We ran r2SCAN meta-GGA on the Ir_Ge defect in GeS2 (I-42d) (10% Ir) and found that its cell parameter a is 5.723 Å, its c is 8.896 Å, its average of the 4 shortest interatomic distances from the doping site is 2.232 Å and its change in cell volume per atom is 0.202 %. When the Rh_Co defect in TaCo3 (P6_3/mmc) (1 in 18) is calculated with SevenNet-0 (machine-learned potential), the substitution energy E_sub is -0.4 eV. We ran HISS on Ta4Rh5 (I4/mmm) and found that its electronic density of states near the Fermi level (within about 0.2 eV) is 0.633 states/eV per atom. When Ni3Cu5In4 (P-3m1) is calculated with HSE06 hybrid DFT, the calculated energy gap is 0.0 eV. We ran HISS+SOC on a two-dimensional (2D) nanosheet of ordered Hf0.75Zr0.25Se1.5Te0.5 (Cm) (2 layers) and found that its ionisation energy is 5.5 eV. When AuAg3In(11-20) (R3m) (7.4 Å film) is calculated with DFT (PBEsol), the electron work function is 4.3 eV. When MgAu2Al (I4/mmm) is calculated with EAM (force field) (remark: doubtful: it relaxed to a cell whose proportions differ from the given one's by over 8%), the enthalpy of mixing ΔH_mix from the I4/mmm end members Mg3Al and Au3Al is 145.6 meV atom⁻¹. In experiments on WN (δ, WC-type, P-6m2), the formation enthalpy is -24.5 kJ/mol (298 K). We ran DFT (PBEsol) on NbO-type WN and found that its formation energy per atom is -0.5 eV/atom. When the Ta_Te defect in beta-TeO3 (1 in 8) is calculated with r2SCAN meta-GGA, the total spin magnetic moment of the cell is 1 μ_B and the maximum atom-resolved spin moment is 0.055 μ_B. When Mn3Ge2 (R-3m) is calculated with r2SCAN meta-GGA, the formation energy per atom is -0.1 eV/atom. We ran HSE06 hybrid DFT on a (001)-oriented slab of Ni4ZnO5 (about 7 Å thick ({110} on the underlying cubic axes), with Co for the outermost Ni) and found that its maximum atom-resolved spin moment is 2.595 μ_B. When Pd7SnGe2(100) (I4/mmm) (4.0 Å film) is calculated with rev-vdW-DF2, the electron work function is 5.0 eV. In experiments on undoped Al2SiO5 (Pnma), the band gap is 9.1 eV (single crystal, XPS valence edge plus core-level electron energy loss onset). We ran HSE06 hybrid DFT on the Fe_Si defect in sillimanite (Al2SiO5) (Pnma) (1 in 4) and found that its calculated largest energy gap near the Fermi level is 2.027 eV, its calculated occupied-unoccupied gap is 2.027 eV, its total spin magnetic moment of the cell is 4 μ_B and its maximum atom-resolved spin moment is 3.082 μ_B. When Mg2InCr3S8 (R-3m) is calculated with r2SCAN meta-GGA (remark: not the ground state), the cell parameter a is 7.269 Å and the c is 18.12 Å. We ran DFT (PBEsol) on the Ni_Co defect in CaRuCoSi2 (I-4m2) (1 in 5) and found that its substitution energy E_sub is -0.2 eV. When Cl substituting for Se (site 2 of 5) in Cd3Zn3Se5Te (P3m1) (1 in 15) is calculated with GAM, the substitution energy E_sub is 0.1 eV.